DFT results

According to MACE-MPA-0 (machine-learned potential), Sn$_3$Ag$_2$Au$_3$Ni$_4$ [P$\bar{3}$m1] has an elastic constant C44 of 18.14 GPa, a Poisson's ratio (Hill average) of 0.428, a longitudinal speed of sound in a polycrystal of 3.371 km/s, a transverse speed of sound in a polycrystal of 1.196 km/s and an elastic Debye temperature of 159.3 K.

According to PBEsol, HfMoN2 [P-6m2] has a density of states within about 0.2 eV of the Fermi level of 0.617 states/eV per atom and a mean Fermi velocity of 2.837 10⁵ m/s.

At the HSE06 level, ordered Sn$_{0.25}$Si$_{0.75}$S$_2$ [C2] ([010]–[001] shear strain: +3.6%) shows a calculated band gap of 3.34 eV.

According to LDA, GaIn$_2$YN$_4$ [Cm] has a hole mass (harmonic mean over directions) of 1.192 m_e.

At the PBEsol level, Hf$_2$YKO$_6$ [I$\bar{4}$2m] shows an energy of formation of -3.26 eV per atom.

At the r2SCAN level, scheelite-type calcium molybdenum oxide (-1% biaxial strain parallel to (001)) shows a lattice constant a of 5.174 Å, a lattice constant c of 11.47 Å, a density of 4.327 g/cm³, a mean distance to the nearest neighbour of 1.885 Å, a shortest distance from O to its first shell of neighbours of 1.775 Å and a longest distance from O to its first shell of neighbours of 1.775 Å. Experiment gives unstrained CaMoO4 (powellite, tetragonal, I41/a) a density of 4.256 g/cm³ (X-ray). Experiment gives unstrained CaMoO4 (scheelite, I41/a) a = 5.226, c = 11.43 Å (298 K, X-ray diffraction).

At the PET-OMat-S (machine-learned potential) level, CuW [R$\bar{3}$m] shows an energy of formation of 0.41 eV per atom.

At the rSCAN level, rocksalt yttrium monoarsenide [Fm$\bar{3}$m] shows a density of states within about 0.2 eV of the Fermi level of 0.082 states/eV per atom.

According to PBE, PtNi3 [Pmmm] (+0.8% uniaxial strain along [010]) has a density of states within about 0.2 eV of the Fermi level of 1.540 states/eV per atom, a spin polarisation near the Fermi level of -69.43 % and a largest spin moment on one atom of 0.676 μB.

At the PBEsol level, PbSn$_2$Si [Pmm2] (uniaxial strain ∥ [010]: +1.5%) shows a longest distance from Pb to its first shell of neighbours of 2.867 Å and a mean transverse strain of -0.449 %.

According to MACE-MPA-0 (machine-learned potential), SnPbTe$_2$ [R$\bar{3}$m] has a lowest optical phonon at the zone centre (negative if imaginary) of 25.56 cm⁻¹.

According to PBE, Co$_9$Li$_5$As$_7$ [P$\bar{6}$] has a lattice constant a of 9.327 Å and a lattice constant c of 3.722 Å.

According to r2SCAN, ordered Mg$_{0.25}$Cd$_{0.25}$Zn$_{0.5}$S [Amm2] (+3.6% (010) biaxial strain, out-of-plane dimension fixed) has a mean distance to the nearest neighbour of 2.434 Å, a shortest distance from Cd to its first shell of neighbours of 2.567 Å and a longest distance from Cd to its first shell of neighbours of 2.577 Å.

At the PBE level, ordered LiTa$_{0.5}$Nb$_{0.5}$Se$_3$ [R3] shows a mean electron mass of 0.34 electron masses.

At the PBEsol+D3 level, LiCH$_3$O$_3$ [Pna2$_1$] (-1% biaxial strain parallel to (001)) (remark: doubtful) shows a hole mass (harmonic mean over directions) of 4.978 m_e.

At the PBE level, LiInSe [P4/mmm] shows an elastic constant C33 of 105.5 GPa, an elastic constant C44 of 4.21 GPa and a Poisson's ratio (Hill average) of 0.288.

At the PET-OMat-S (machine-learned potential) level, W$_2$TaO$_8$ [Amm2] (uniaxial strain ∥ [010]: -0.8%) shows a volume of 12.1 Å³ per atom.

According to GW (G0W0@PBEsol), gallium(III) nitride (GaN) [P$\bar{6}$m2] has a calculated smallest direct gap of 2.909 eV. Experimentally, GaN (wurtzite, P63mc) has a band gap of 3.4 eV (optical).

At the PBEsol level, Na$_6$GeS [P$\bar{6}$m2] shows a density of states within about 0.2 eV of the Fermi level of 0.274 states/eV per atom.

According to PBEsol, Mn$_3$MgLi$_2$O$_8$ [R$\bar{3}$m] has a largest spin moment on one atom of 2.766 μB. Measurements on Mn3MgLi2O8 (cation-ordered cubic spinel, P4332) find an ordered moment of 3 μB (powder, for Mn, 1.8 K, SQUID magnetisation isotherm up to 7 T).

At the PW91 level, cubic barium titanium oxide [Pm$\bar{3}$m] ([001]–[110] shear strain: +2.25%) shows an energy relative to the unstrained cell of 2.501 meV/atom and a shear stress of 2.747 GPa.

According to PET-MAD-S 1.6 (machine-learned potential), GeBi$_2$Se$_2$Te$_2$ [R3m] has a shear modulus (Hill average) of 11.77 GPa, a Young's modulus (Hill average) of 31.82 GPa, an elastic constant C11 of 52.37 GPa, an elastic constant C12 of 27.62 GPa, an elastic constant C13 of 30.27 GPa and an elastic constant C33 of 42.16 GPa.

According to PBEsol, orthorhombic Ag2SO4 [Fddd] has a mean electron mass of 0.47 electron masses.

At the PBEsol level, AsB$_3$O$_6$ [C2] (uniaxial strain ∥ [001]: +3%, transverse dimensions constant) shows a mean electron mass of 1.43 electron masses.

According to PW91, Cd$_2$SnPb$_2$S$_5$ [R3m] has an energy of formation of -0.51 eV per atom.

According to PBEsol, Hf$_3$SnO$_8$ [P3m1] (-2% biaxial strain parallel to (10$\bar{1}$0)) has a mean in-plane stress, positive in tension of -1.326 GPa.

At the PBEsol+D3(BJ) level, SnHgSe$_3$ [P3m1] shows a density of states within about 0.2 eV of the Fermi level of 0.520 states/eV per atom.

According to vdW-DF, AlB2-type CaSi2 [P6/mmm] has a density of states within about 0.2 eV of the Fermi level of 0.542 states/eV per atom, a mean Fermi velocity of 6.671 10⁵ m/s and an energy relative to the R-3m structure of 126.4 meV/atom.

At the PBE+D4 level, zincblende aluminium phosphide shows a mean electron mass of 0.32 electron masses.

According to r2SCAN, VNbO$_4$ [Cmmm] (uniaxial strain ∥ [001]: +1.5%) has a net moment of 0.33 μB per atom.

At the PBE level, ordered SrHf$_{0.5}$Ti$_{0.5}$O$_3$ [Amm2] (-3% biaxial strain parallel to (001)) shows a longest distance from Hf to its first shell of neighbours of 2.075 Å and a strain normal to the (001) plane of 2.376 %.

According to PET-OMat-S (machine-learned potential), smithsonite (zinc(II) carbonate) (-2% biaxial strain parallel to (10$\bar{1}$0)) has an energy relative to the unstrained cell of 5.196 meV/atom and a mean in-plane stress, positive in tension of -4.244 GPa.